- NiTi(PO₄)₂ in C2/m: DFT (r2SCAN) volume 10.7 Å³/atom
- Sc12Co2IrInSi2 in Immm: DFT (r2SCAN) volume 20.2 Å³/atom
- NaBiSiO₅ in Pna2₁: DFT (r2SCAN) volume 14.7 Å³/atom
- CdGe2I2Br4 in P-3m1: r2SCAN+D4 volume 31.7 Å³/atom
- Zn₁₆Sn₈O₃₁Se in Cm: r2SCANh volume 11.8 Å³/atom
- Eu₄ZrN₄ in C2/c: DFT (r2SCAN) volume 17.3 Å³/atom
- pyrochlore gadolinium stannate: DFT (r2SCAN) volume 13.1 Å³/atom
- ScZrPd₂ in Fm-3m: DFT (r2SCAN) volume 18.3 Å³/atom
- ScGeTe3 in R-3: vdW-DF3-opt2 volume 30.5 Å³/atom
- Ac₂Se₃ in I-42d: hybrid DFT (HSE06) volume 30.9 Å³/atom
- NiCd₂ in I4/mcm: DFT-PBEsol volume 17.0 Å³/atom
- Ca₃Al₂Hf₂SiO₁₂ in I4₁/acd: DFT (r2SCAN) volume 12.0 Å³/atom
- LiAgAu₂Ti₂O₆ in Cmcm: DFT (r2SCAN) volume 12.2 Å³/atom
- V₁₈Te₁₇ in P-6m2: r2SCAN+rVV10 volume 22.9 Å³/atom
- KNiGe in P4/nmm: r2SCAN+rVV10 volume 22.5 Å³/atom
- Y₃Mg₂AlSi₂O₁₂ in I4₁/acd: DFT (r2SCAN) volume 11.1 Å³/atom
- CF-type calcium monoaluminate: DFT (r2SCAN) volume 9.4 Å³/atom; vs expt.: CaAl2O4 (P21/c): volume 12.73 Å³/atom (diffraction)
- KLiZnGeP₄ in I-4: DFT (r2SCAN) volume 23.4 Å³/atom
- Zr3CN2 in P-3m1: DFT (r2SCAN) volume 12.4 Å³/atom
- ZnGe₄(AsO₄)₆ in R-3: r2SCAN+rVV10 volume 12.1 Å³/atom
- CsNbB2O6 in Pmn21: DFT (r2SCAN) volume 14.8 Å³/atom; vs expt.: volume 14.58 Å³/atom (diffraction)
- Na₅Sr₅Sm₆SbS₁₅ in I-4m2: r2SCAN+rVV10 volume 24.9 Å³/atom
- Ce₄Si₃ in I-43d: r2SCAN+rVV10 volume 26.5 Å³/atom
- Ag₅Ir₃Te₆ in Cmcm: DFT (r2SCAN) volume 22.2 Å³/atom
- lanthanum aluminium oxide in Imma: DFT (r2SCAN) volume 10.9 Å³/atom; vs expt.: LaAlO3 (Pm-3m): volume 11.11 Å³/atom (diffraction)
- RbSnSb in P6₃mc: r2SCAN+rVV10 volume 38.2 Å³/atom
- Ag₅Pd₂In₅(SO₄)₁₂ in P2/m: hybrid DFT (HSE06) volume 13.8 Å³/atom
- Sr₃BeIn₈I₃₂ in P1: optB86b-vdW volume 44.1 Å³/atom
- GeSiO4 in C2221: r2SCANh volume 14.4 Å³/atom
- KSr₂LaGe₂Se₂S₆ in P-1, spin polarization neglected: r2SCAN+rVV10 volume 26.3 Å³/atom
- Nb₃SeS₃ in P2₁/m: r2SCAN+rVV10 volume 19.7 Å³/atom
- Ca₃CdO₄ in P2/c: DFT (r2SCAN) volume 13.5 Å³/atom